First-principles data

DFT (PBEsol) predicts that At3CsRb2 (space group #164) (+0.5% biaxial strain in the (0001) plane) has a lowest q = 0 optical phonon frequency ν_opt (minus sign if imaginary) of 29.83 cm^-1, an average high-frequency dielectric constant of 3.170, a long-wavelength refractive index n∞ averaged over polarisation directions of 1.780 and a birefringence (ne − no) of 0.002.
BEEF-vdW gives Ir5Ni (space group #123) (-1% biaxial strain in the (110) plane) an electronic DOS in a window of about ±0.2 eV centered on the Fermi energy of 1.109 states/eV per atom, a strain energy per atom of 4.850 meV atom⁻¹ and an average of the two in-plane principal stresses (tension taken as positive) of -5.479 GPa.
HISS predicts that Ag2BaSi2 (space group #139) (+2% biaxial strain in the (110) plane) has a volume per atom of 22.4 Å^3/atom.
PET-OMat-S (machine-learned potential) gives SrAg3Ga (space group I4mm) an E_form of -0.26 eV per atom.
As measured, unstrained O3SnSr (Pnma) has a band gap of 3.93 eV. HSE06 hybrid DFT gives O3SnSr (space group #74) (+6.75% shear strain between [001] and [100]) a calculated bandgap energy of 3.53 eV.
HISS predicts that ZnGa2SiP4 (space group I-42m) has a Γ-point frequency of the computational cell's topmost phonon branch of 501.3 cm^-1.
DFT (PBEsol) gives C4Mo2NbV (space group #65) a volume per atom of 10.0 Å^3/atom.
HSE06 hybrid DFT gives SSe2Zn3 (space group #119) (+1.6% biaxial strain in the (001) plane) a calculated bandgap energy of 2.58 eV.
As measured, BaSe3 (P-421m) has a volume of 28.15 Å³/atom (diffraction). DFT-LDA predicts that BaSe3 (space group #63) has a volume per atom of 30.7 Å^3/atom.
HSE06 hybrid DFT predicts that O3S3Sn4 (space group #8) has a calculated bandgap energy of 1.43 eV.
HSE06 hybrid DFT gives AlNZr2 (space group #160) (remark: doubtful: it includes the strain energy of another functional's geometry) an E_form of -1.17 eV per atom.
In experiments on BN (phase not stated), the cohesive energy is 306.13 kcal/mol (single crystal, 0 K). AFQMC gives BN (space group #42) a cohesive energy per atom of 6.778 eV per atom.